Calculated properties

PBE+D3(BJ) gives InGa₃Se₄ (Cm, no. 8) (uniaxial strain ∥ [100]: +0.75%) a CBM effective mass of 0.10 m_0.

DFT-PBE predicts that K₃RbNa₄Se₄ (P4̄3m, no. 215) (remark: doubtful: it includes the strain energy of another functional's geometry) has a formation energy of -1.01 eV atom⁻¹.

PET-OMat-S+D3(BJ) (machine-learned potential) predicts that Sc3InN4 (C2/m) has a formation energy of -1.54 eV atom⁻¹.

EAM (force field) gives Fe₂PtNi (Pmmm, no. 47) ((010)-plane biaxial strain: +3%) a mean atomic volume of 11.7 Å³ per atom.

DFT-HSE06 gives CoBr₂ (P3̄m1, no. 164) a magnetic moment per atom of 1.00 Bohr magnetons per atom.

CHGNet 0.3.0 (machine-learned potential) predicts that Ba2NF (P-3m1) (+4.5% biaxial strain in the (0001) plane) has a strain energy per atom of 19.13 meV atom⁻¹ and an average in-plane stress (σ_xx + σ_yy)/2 (tensile > 0) of 2.763 GPa.

HSE06@PBE gives α-Si₃N₄ (P31c, no. 159) ((112̄0)-plane biaxial strain: -0.5%) a computed band-gap energy of 6.08 eV. Experiment gives unstrained Si3N4 (P31c) an optical gap of 5.6 eV (powder, diffuse reflectance edge).

DFT-HSE06 gives TiSi₂O₆ (C222, no. 21) (lattice fixed to that of GeSi₂O₆) a computed minimum vertical band gap of 6.473 eV.

DFT-PBE predicts that HoCoCd₂Ga₃ (P4̄m2, no. 115) ((001)-plane biaxial strain: -1.5%) has a mean atomic volume of 19.2 Å³ per atom.

PET-OMat-S (machine-learned potential) predicts that ZrSi₄CGe₄ (R3m, no. 160) (remark: doubtful: it includes the strain energy of another functional's geometry) has a formation energy of 0.23 eV atom⁻¹.

PET-MAD-S 1.6 (machine-learned potential) predicts that GaP (strained +1.5% in shear between [110] and [001]) has a strain energy per atom of 0.896 meV atom⁻¹ and a σ_shear of 0.952 GPa.

PET-OMat-S (machine-learned potential) predicts that TiHfSi₂ (Pmmm, no. 47) has a formation energy of -0.47 eV atom⁻¹.

HSE06@PBE predicts that InGa₃Al₂P₆ (Pm, no. 6) (uniaxial strain ∥ [010]: +0.5%) has a computed minimum vertical band gap of 2.254 eV.

PET-MAD-S 1.6 (machine-learned potential) predicts that La3ScC (Pm-3m) has a mean atomic volume of 29.4 Å³ per atom.

rev-vdW-DF2 predicts that W₄Se₃Te₅ (P3m1, no. 156) ((0001) biaxial strain, ε_∥ = +1.6%, ε_⊥ = 0) has a CBM effective mass of 0.52 m_0.

DFT-PBEsol gives Ag2TaNbO6 (R3) a CBM effective mass of 0.60 m_0.

DFT-PBEsol gives FeNiP (Pm, no. 6) ((010) biaxial strain, ε_∥ = +2%, ε_⊥ = 0) (remark: doubtful) a density of states N(E) averaged over approximately E_F ± 0.2 eV of 0.492 states/eV per atom and a spin polarisation in the vicinity of the Fermi level of -56.43 %.

DFT-PBEsol gives Zr₂InSe₃ (P3̄m1, no. 164) a density of states N(E) averaged over approximately E_F ± 0.2 eV of 0.593 states/eV per atom.

DFT-PBEsol predicts that Ru2PtNiGe4 (Pm) (-1% uniaxial strain along [100]) has a density of states N(E) averaged over approximately E_F ± 0.4 eV of 0.439 states/eV per atom, a strain energy per atom of 0.666 meV atom⁻¹ and an applied uniaxial stress (σ > 0 for tension) of -1.631 GPa.

SevenNet-l3i5 (machine-learned potential) predicts that BaPbZr₂O₆ (Amm2, no. 38) (remark: without LO-TO splitting) has a highest optical phonon frequency at Γ of 681 cm⁻¹.

DFT-r2SCAN gives Cd₅ZnS₃Se₃ (P3m1, no. 156) a hole effective mass (harmonic mean over directions) of 0.380 m_0, a G_Hill of 17.53 GPa, a VRH Young's modulus of 47.75 GPa, an elastic modulus C11 of 85.31 GPa and an elastic modulus C12 of 44.46 GPa.

GW (G₀W₀@PBE) predicts that GaAl2As3 (P3m1) has a computed band-gap energy of 1.68 eV.

PBE+D3(BJ) predicts that HfSSe (P3m1, no. 156) ((0001)-plane biaxial strain: +0.5%) has a length of lattice vector a of 3.678 Å, a unit cell dimension c of 5.901 Å, a volumetric mass density of 6.955 g/cm3, a mean nearest-neighbour distance of 2.587 Å, a minimum distance from Hf to its nearest neighbors of 2.543 Å and a longest Hf bond length in the first coordination shell of 2.675 Å.

DFT-PBEsol predicts that Li8WO6 (R-3) (remark: doubtful) has a density of states N(E) averaged over approximately E_F ± 0.4 eV of 0.446 states/eV per atom.